DFT results

With GGA-PBE, we obtain for Cu3Sn in P6_3/mmc a lattice constant a of 5.604 Å, a lattice constant c of 4.314 Å, a density of 8.755 g/cm³, a mean distance to the nearest neighbour of 2.655 Å and a shortest distance between two atoms of 2.620 Å. Experiment gives Cu3Sn (orthorhombic Cu3Ti type, Pmmn) a density of 8.9 g/cm³. With GGA-PBE, we obtain for the ordered Cd0.5Zn0.5S (11-20) surface in R3m (film thickness 5.9 Å) an electron affinity of 3.81 eV. Calculations on the HfTiCSi (010) surface in Pmc2_1 (film thickness 14.4 Å) with LDA yield a work function of 4.23 eV. With LDA, we obtain for the In (001) surface in I4/mmm (film thickness 13.6 Å) (remark: doubtful) a work function of 4.20 eV. In experiments on In (I4/mmm), the work function is 4.09 eV (polycrystal, photoelectric effect). With HSE06, we obtain for neutral interstitial mercury in Hg3Zn3Se3Te2S in P31m (36-site supercell) a computed widest gap near the Fermi level of 0.700 eV and a computed gap between filled and empty levels of 0.700 eV. With r2SCAN+SOC, we obtain for the ScAuGe (11-20) surface in P6_3mc (film thickness 8.6 Å) (remark: doubtful: it includes the strain energy of another functional's geometry) a surface energy of 1.43 J/m2. Calculations on GaAl2As2Sb in P3m1 with GGA-PBEsol yield a lattice constant a of 4.129 Å, a lattice constant c of 10.12 Å, a density of 4.393 g/cm³, a mean distance to the nearest neighbour of 2.492 Å and a shortest distance between two atoms of 2.462 Å. Calculations on the chalcopyrite CuInS2 (110) surface in I-42d (film thickness 3.9 Å) with GGA-PBE yield an electron affinity of 3.96 eV. In experiments on CuInS2 (chalcopyrite, I-42d), the electron affinity is 4.04 eV. Calculations on the α-quartz SiO2 (10-10) surface (film thickness 10.0 Å) with HSE06+D3(BJ) yield a computed band gap of 5.62 eV. In the lab, bulk SiO2 (quartz, P3121) shows a band gap of 9.3 eV (single crystal, 298 K, indirect). Calculations on a neutral vacancy on the niobium sublattice (site 2 of 2) in ordered Ta0.25Nb0.75N in P-6m2 (32-atom simulation cell, with respect to the elemental phases) with PET-OMAD-S (machine-learned potential) yield a defect formation energy of 2.98 eV. With GGA-PBE, we obtain for the ordered Cd0.5Zn0.5O (11-20) surface in P3m1 (film thickness 10.1 Å) a computed band gap of 0.70 eV. With GGA-PBEsol, we obtain for oxygen replacing nitrogen in TiMoN in C2/c (1 out of 10) a density of states within about 0.4 eV of the Fermi level of 0.560 states/eV per atom. With r²SCAN, we obtain for the Zr3NbC4 (11-20) surface in R-3m (film thickness 4.9 Å) a density of states within about 0.2 eV of the Fermi level of 0.382 states/eV per atom. Calculations on the (11-20) surface of CdHgSSe in P3m1 (4.3 Å film) with GGA-PBE yield a mean distance to the nearest neighbour of 2.514 Å, a distance between the film's outermost nuclei of 2.755 Å and a shortest distance between two atoms of 2.475 Å. With WC, we obtain for the MnNiTe2 (10-10) surface in P-3m1 (film thickness 14.1 Å) (remark: doubtful: it includes the strain energy of another functional's geometry) a surface energy of 0.70 J/m2. Calculations on the fluorite-type CoSi2 (111) surface in Fm-3m (film thickness 15.3 Å) with GGA-PBE (remark: doubtful: it includes the strain energy of another functional's geometry) yield a surface energy of 1.52 J/m2. Calculations on the (111) surface of TaAg3 in Pm-3m (9.6 Å film) with GGA-PBE yield a mean distance to the nearest neighbour of 2.767 Å, a distance between the film's outermost nuclei of 7.870 Å and a shortest distance between two atoms of 2.754 Å. Calculations on a neutral Ti-on-Sn antisite in TiSnSe4 in P-3m1 (24-atom cell, from the pure elements) with PBE+D3(BJ) yield a defect formation energy of -1.86 eV. With HSE06, we obtain for a sheet of WSSe in P-3m1 (2 layers) a computed band gap of 1.63 eV. Measurements on WSSe (P3m1) find an optical gap of 1.84 eV (film, 1 layer, photoluminescence band centre). With r²SCAN, we obtain for the ilmenite CoTiO3 (0001) surface (film thickness 14.0 Å) a net moment of 0.60 μB/atom. Calculations on TiSnSSe3 in Pm with r2SCAN+D3(BJ) yield a density of states within about 0.4 eV of the Fermi level of 0.208 states/eV per atom. With r²SCAN, we obtain for the rock-salt RbBr (110) surface in Fm-3m (film thickness 19.4 Å) a computed band gap of 4.51 eV. As measured, bulk RbBr (Fm-3m) has a band gap of 7.7 eV (single crystal). Calculations on CaGa in Cmcm with GGA-PBEsol yield a volume of 24.8 Å³/atom. Calculations on the CoNi2Al3 (10-10) surface in P-3m1 (film thickness 3.5 Å) with EAM (force field) yield a surface energy of 2.79 J/m2.